| formula | symmetry | theory | volume per atom [A^3/atom] | lab value |
|---|---|---|---|---|
| triclinic C23H29O4P | P1 | r2SCAN+rVV10 | 9.3 | - |
| tetragonal Cs2ZrBr5Cl | I4mm | r2SCAN+rVV10 | 34.2 | - |
| Ta3V3Ir2 | Pmm2 | r2SCAN | 15.3 | - |
| tetragonal NiRh4 | I4/m | r2SCAN | 13.2 | - |
| La3MnS6 | Cmc21 | r2SCAN+rVV10 | 25.9 | - |
| Cu2PdSn | Pmmn | r2SCAN | 14.7 | - |
| tetragonal Mn2Pt9Au | P4/mmm | r2SCAN | 15.2 | - |
| Cs3RbPo2 | P-4m2 | r2SCAN+rVV10 | 59.8 | - |
| cubic Al | Pm-3n | r2SCAN | 16.3 | Al (Fm-3m): volume 16.41 Å³/atom (diffraction) |
| tetragonal Ti4GeSb2 | I4/mcm | r2SCAN | 19.0 | - |
| monoclinic RbAgNdCl5 | C2/c | r2SCAN+rVV10 | 31.2 | - |
| orthorhombic Sc4GeP2 | Cmcm | r2SCAN | 20.4 | - |
| tetragonal CdAu2Br4 | I-42m | r2SCAN+rVV10 | 29.5 | - |
| tetragonal IrIn3 | P42/mnm | r2SCAN | 22.5 | - |
| orthorhombic Ti6AuZn5 | Cmmm | r2SCAN | 15.6 | - |
| orthorhombic Sr3Pd4Si4 | Immm | r2SCAN | 20.9 | - |
| C9H20N2O4 | P21 | r2SCAN+rVV10 | 7.8 | - |
| Ti2Ni3In2 | R-3m | r2SCAN | 15.7 | - |
| trigonal VW4Mo | P-3m1 | r2SCAN | 15.4 | - |
| Zr2Mo | C2/m | r2SCAN | 20.5 | - |
| trigonal MgCdSe2 | P3m1 | r2SCAN+rVV10 | 24.5 | - |
| orthorhombic Sr2RhSi3 | Fmmm | r2SCAN | 23.1 | - |
| hexagonal Nb4InC3 | P63/mmc | r2SCAN | 13.5 | - |
| monoclinic La8CoRh2Ir | P2/m | r2SCAN | 32.6 | - |